When Ga3PAs2 (I-4m2) (on the lattice of Al3PAs2) is calculated with PBE0, the calculated energy gap is 2.1 eV.
We ran HSE06@PBE on γ-AlH3 (-4.5% biaxial strain parallel to (010)) (remark: doubtful: the step to a band edge, which was taken from another method's bands, may not hold here) and found that its calculated energy gap is 4.4 eV. When unstrained AlH3 (R-3c) is measured, the optical gap is 3.72 eV (powder, UV-vis diffuse reflectance absorption edge).
We ran PBEsol on ZrSi5C6 (P3m1) and found that its calculated energy gap is 0.7 eV.
When Cs2PbSe3 (Cmcm) (constrained to the Cs2PbS3 lattice) is calculated with PBEsol, the calculated energy gap is 0.0 eV.
We ran GFN1-xTB (tight binding) on W3MoTeSe7 (Pm) (+1.5% biaxial strain in the (001) plane) (remark: doubtful: it relaxed to a cell whose proportions differ from the given one's by over 8%) and found that its calculated energy gap is 0.0 eV.
We ran WC on bcc As (0.5 GPa) and found that its calculated energy gap is 0.0 eV. Experiment gives As (grey amorphous) at ambient pressure a band gap of 1.2 eV (300 K).
We ran HSE06 on InNbC2 (P63mc) and found that its calculated energy gap is 1.0 eV.
When ordered InSe0.75S0.25 (P3m1) is calculated with optB86b-vdW, the calculated energy gap is 0.3 eV.
When cubic perovskite BaTiO3 (4 GPa) is calculated with GW (G₀W₀@PBE), the calculated energy gap is 3.0 eV. Experimentally, BaTiO3 (Pm-3m) at ambient pressure has a band gap of 3.41 eV (thermal gap from high-temperature equilibrium conductivity (above 600 C), conductivity minimum vs PO2).
We ran PBEsol on Nb2Mo4Co7 (R3m) and found that its calculated energy gap is 0.0 eV.
We ran HSE06@PBE on ordered In0.25Ga0.75Te (P3m1) ([1-100] axis strained uniaxially by -2%) and found that its calculated energy gap is 0.5 eV.
We ran HSE06 on a freestanding sheet of MoTeSe and found that its calculated energy gap is 0.4 eV.
We ran PBE0 on BaLa3Sb3S (P-6m2) and found that its calculated energy gap is 1.6 eV.
We ran optB88-vdW on NbMoIr3Co3 (Pm) and found that its calculated energy gap is 0.0 eV.
We ran LDA on NiSi2 (I4/mcm) (+0.8% biaxial strain parallel to (001)) and found that its calculated energy gap is 0.0 eV.
We ran PBEsol on perovskite LaLuO3 (-0.8% biaxial strain parallel to (010)) and found that its calculated energy gap is 4.2 eV. When LaLuO3 (Pnma) is measured, the optical gap is 5.6 eV (at an unstated temperature, on a single crystal).
When YAlPAs (Pmm2) is calculated with PW91, the calculated energy gap is 0.6 eV.
When a freestanding sheet of SnO2 is calculated with PBE, the calculated energy gap is 2.6 eV.
When HfSnSSe3 (P3m1) (+3% equibiaxial strain in (0001), other strain components zero) is calculated with HSE06@PBE, the calculated energy gap is 1.3 eV.
We ran HSEsol on HfTi3O8 (I-42m) and found that its calculated energy gap is 4.0 eV.
We ran HSE06@PBE on Ba3HfZr2O9 (Cmmm) (+1% biaxial strain parallel to (001)) and found that its calculated energy gap is 5.0 eV.
When VO2 (Fm-3m) is calculated with PW91, the calculated energy gap is 0.0 eV. When VO2 (phase not stated) is measured, the band gap is 0.61 eV (semiconducting phase, from analysis of transport data, electrical measurements).
We ran r²SCAN+D3(BJ)-ATM+SOC on In4TeSeS2 (P3m1) and found that its calculated energy gap is 0.3 eV.
When LaSb3O8 (Cm) (constrained to the LaBi3O8 lattice) is calculated with HSE06@PBE, the calculated energy gap is 2.2 eV.